C12: theory against experiment

C11b WSi2. Calculations give 128 GPa with DFT-PBEsol, 125 GPa with hybrid DFT (HSE06), 128 GPa with DFT (LDA), 120 GPa with DFT (r2SCAN) and 125 GPa with PBE0. In the lab it is 121.7 GPa.

AlSb (F-43m). Calculations give 40.19 GPa with PBE+D3, 35.94 GPa with DFT-PBE, 40.56 GPa with DFT-PBEsol, 42.33 GPa with DFT (LDA) and 41.2 GPa with PBE0. In the lab it is 43.41 GPa (single crystal, 298 K).

eskolaite (Cr2O3). Calculations give 139 GPa with DFT-PBEsol, 153 GPa with DFT (LDA), 158 GPa with PBE0, 129 GPa with DFT-PBE and 156 GPa with hybrid DFT (HSE06). Experiment gives 148 GPa (single crystal).

rock-salt LiBr. Calculations give 17.9 GPa with hybrid DFT (HSE06), 17.39 GPa with DFT (r2SCAN), 17.8 GPa with PBE0, 18.95 GPa with DFT (LDA) and 17.49 GPa with DFT-PBE. In the lab it is 18.9 GPa (NaCl type, single crystal, 300 K, adiabatic) and 18.8 GPa (single crystal, 298 K).

Bi12SiO20 (I23). Calculations give 27.5 GPa with PBE0, 26.7 GPa with hybrid DFT (HSE06), 30.5 GPa with DFT-PBEsol, 35.7 GPa with DFT (LDA) and 36.1 GPa with SCAN. In the lab it is 29.7 GPa (cubic, single crystal, 298 K), 30.2 GPa and 28 GPa (295 K).

hexagonal NbSi2. Calculations give 68.08 GPa with DFT (r2SCAN), 58.32 GPa with PET-OMAD-S (machine-learned potential), 75.54 GPa with DFT-PBEsol, 72.82 GPa with PET-OMat-S (machine-learned potential) and 69.39 GPa with DFT-PBE. In the lab it is 75.9 GPa (single crystal, resonant ultrasound spectroscopy).

zircon-type ZrSiO4. Calculations give 68.03 GPa with DFT-PBEsol, 67.3 GPa with r2SCAN+D4, 66.7 GPa with PBE0, 74.4 GPa with DFT (LDA) and 58.4 GPa with DFT-PBE. In the lab it is 69.2 GPa (zircon), 70.3 GPa (ultrasonic pulse superposition and phase comparison), 69.7 GPa (zircon, single crystal, 298 K, nonmetamict) and 68.1 GPa (single crystal, 295 K, adiabatic).

B2 NiAl (Pm-3m). Calculations give 150 GPa with DFT (r2SCAN), 148.2 GPa with DFT-PBEsol, 158.2 GPa with DFT (LDA), 140 GPa with hybrid DFT (HSE06) and 142 GPa with optB86b-vdW. Measurements give 143.2 GPa (single crystal).

Pd (Fm-3m). Calculations give 171 GPa with DFT (r2SCAN), 206.5 GPa with DFT (LDA), 185.2 GPa with DFT-PBEsol, 164 GPa with r2SCAN+D4 and 125.5 GPa with MACE-MPA-0 (machine-learned potential). In the lab it is 176.04 GPa (fcc, single crystal, 300 K, adiabatic), 176 GPa (cubic, single crystal) and 175.2 GPa (280 K).

hexagonal close-packed Tm. Calculations give 32.3 GPa with DFT (r2SCAN), 25.4 GPa with BLYP, 27.4 GPa with DFT-PBE, 27.5 GPa with DFT-PBEsol and 27.9 GPa with vdW-DF-cx. Measurements give 33.5 GPa (ultrasonic velocities at room temperature).

double hexagonal close-packed Pr. Calculations give 24.6 GPa with DFT (r2SCAN). Measurements give 23 GPa (hexagonal, single crystal, 298 K).

wurtzite CdSe (P63mc). Calculations give 49.95 GPa with DFT (LDA), 42.1 GPa with PBE0, 46 GPa with r2SCAN0, 41.7 GPa with hybrid DFT (HSE06) and 38.46 GPa with PW91. Experiment gives 46.09 GPa (wurtzite, single crystal, 298 K, adiabatic).